Q: What does rVV10 give for In4Se3S (R3m) (+1% uniaxial strain along [11-20])?
A: The volume per atom is 29.9 Å3/atom.

Task: estimate the PET-OMat-S (machine-learned potential) result for Co2NiAl3 (C2/m) (remark: without LO-TO splitting).
Answer: highest Γ-point phonon frequency 396 1/cm

Task: estimate the RPA@r2SCAN result for hexagonal TaNiCu (P-6m2, hexagonal).
Answer: enthalpy of formation -0.09 eV atom⁻¹

Task: estimate the r2SCAN+rVV10 result for TiFeNiAl (F-43m) (remark: doubtful: it includes the strain energy of another functional's geometry).
Answer: enthalpy of formation -0.49 eV atom⁻¹

Task: estimate the r2SCAN+D3(BJ) result for hexagonal ordered MoSe1.5Te0.5 (P-6m2, hexagonal).
Answer: lowest ω_opt(Γ) (< 0 if imaginary) 17.14 1/cm

Q: What does r²SCAN give for monoclinic In2C3N6 (C2/m, monoclinic) (uniaxially strained by +3% along [100])?
A: The volume per atom is 11.7 Å3/atom.

Q: What does r²SCAN give for PtGeSe (Pca21)?
A: The lowest ω_opt(Γ) (< 0 if imaginary) is 100.9 1/cm, the directionally averaged lattice thermal conductivity κL at room temperature is 14.97 W/(m K) and the orientation-averaged phonon thermal conductivity at room temperature for isotopically pure material is 15.45 W/(m K).

Task: estimate the LDA result for tetragonal ordered Mg0.5Cd0.5S (I41/amd, tetragonal).
Answer: volume per atom 18.3 Å3/atom

Q: What does SevenNet-0 (machine-learned potential) give for trigonal Ta5TiCN5 (P3m1, trigonal)?
A: The lowest ω_opt(Γ) (< 0 if imaginary) is 48.67 1/cm.

Task: estimate the GGA-PBEsol result for trigonal LaAu2AgGa2 (P-3m1, trigonal).
Answer: bulk resistivity × MFP, basal plane 10.76 10⁻¹⁶ Ω m², c-axis resistivity–mean free path product 21.24 10⁻¹⁶ Ω m², isotropic Poisson ratio (VRH) 0.349, aggregate compressional wave velocity VP 3.651 km/s, isotropic aggregate VS 1.757 km/s and Debye temperature (elastic) 217.0 K

Task: estimate the LAK result for hexagonal Ir2B3 (P63/mmc, hexagonal).
Answer: volume per atom 10.3 Å3/atom

Q: What does PET-MAD-S 1.6 (machine-learned potential) give for monoclinic Ba4Ag3AuSb4 (C2, monoclinic)?
A: The isotropic aggregate VS is 1.953 km/s and the Debye temperature (elastic) is 203.7 K.

Q: What does PET-OMat-S (machine-learned potential) give for rhombohedral ordered HgSe0.2Te0.8 (R3m, rhombohedral)?
A: The B0 is 33 GPa.

Q: What does PET-OMAD-S (machine-learned potential) give for monoclinic GaAl5P5As (Cm, monoclinic)?
A: The enthalpy of formation is -0.52 eV atom⁻¹.

Task: estimate the GGA-PBEsol result for tetragonal AgBiF4 (P4/mmm, tetragonal).
Answer: volume per atom 15.0 Å3/atom

Q: What does GGA-PBEsol give for rhombohedral RaSrSTe (R3m, rhombohedral) (+3% strain along the [0001] axis, no transverse cell relaxation)?
A: The εs is 14.1.

Task: estimate the PET-MAD-S 1.6 (machine-learned potential) result for rhombohedral CdBe3STe3 (R3m, rhombohedral).
Answer: volume per atom 23.2 Å3/atom

Task: estimate the PBE0 result for trigonal ordered In0.5Al0.5P0.5As0.5 (P3m1, trigonal).
Answer: theoretical VBM–CBM gap 2.38 eV

Q: What does GGA-PBEsol give for tetragonal CeCuOTe (P4/nmm, tetragonal)?
A: The volume per atom is 18.7 Å3/atom.

Q: What does r²SCAN give for triclinic FeN4 (P-1, triclinic)?
A: The maximum distance from N to its first-shell neighbors is 1.487 Å.

Q: What does mTASK give for monoclinic NaTlFe2Te4 (C2, monoclinic)?
A: The maximum site-projected spin moment is 3.421 μ_B.

Task: estimate the GGA-PBEsol result for monoclinic Ni4Au (C2/m, monoclinic) (remark: doubtful: it relaxed to a cell whose proportions differ from the given one's by over 8%).
Answer: aggregate compressional wave velocity VP 5.071 km/s, isotropic aggregate VS 2.507 km/s and Debye temperature (elastic) 365.7 K

Q: What does LDA give for tetragonal S (P42/mnm, tetragonal)?
A: The volume per atom is 20.4 Å3/atom.
As measured, S (Fddd) has a volume of 25.76 Å³/atom (298 K, diffraction).

Task: estimate the r²SCAN result for orthorhombic VMoN (Imma, orthorhombic).
Answer: ρ 7.974 g/cc, mean nearest-neighbour (NN) spacing 2.024 Å, lattice parameter a 4.074 Å, b-axis length 4.210 Å, cell parameter along the c axis 7.814 Å and ⟨d⟩ from the V site to its 3 NNs 2.021 Å

Q: What does vdW-DF2 give for orthorhombic Ba2PtCuSb2 (Amm2, orthorhombic)?
A: The density of states N(E) averaged over approximately EF ± 0.4 eV is 0.519 states/eV per atom.

Task: estimate the PET-MAD-S 1.6 (machine-learned potential) result for cubic ZrCu2Hg (Fm-3m, cubic) (cell parameters taken from ZrCu2Zn).
Answer: lowest ω_opt(Γ) (< 0 if imaginary) 160.4 1/cm

Task: estimate the PBEsol+DMFT result for hexagonal Ni3Si (P63/mmc, hexagonal).
Answer: highest long-lived on-site d-electron moment in the paramagnetic (PM) phase 0.064 μ_B, instantaneous d-shell moment (maximum over sites) 0.996 μ_B and quasiparticle mass enhancement factor m*/mb 1.371

Q: What does rigid-ion Morse (force field) give for tetragonal MgNiO2 (I41/amd, tetragonal) (biaxially strained by +1% in the (001) plane) (remark: not the ground state; without LO-TO splitting)?
A: The highest Γ-point phonon frequency is 663 1/cm.

Task: estimate the GGA-PBEsol result for Ga4BAs5 (R3m) (-0.5% uniaxial strain along [11-20]).
Answer: volume per atom 20.8 Å3/atom

Task: estimate the GGA-PBEsol result for trigonal CsInRuH6 (P312, trigonal).
Answer: volume per atom 14.2 Å3/atom

Q: What does r²SCAN give for Sn2BO3Br (P321)?
A: The lowest ω_opt(Γ) (< 0 if imaginary) is 62.32 1/cm, the directionally averaged lattice thermal conductivity κL at room temperature is 1.100 W/(m K), the phonon thermal conductivity perpendicular to the c-axis at room temperature is 1.268 W/(m K), the lattice thermal conductivity in the c direction at room temperature is 0.764 W/(m K) and the orientation-averaged phonon thermal conductivity at room temperature for isotopically pure material is 1.133 W/(m K).

Task: estimate the r2SCAN+rVV10 result for pyrite-type CoPS.
Answer: enthalpy of formation -0.68 eV atom⁻¹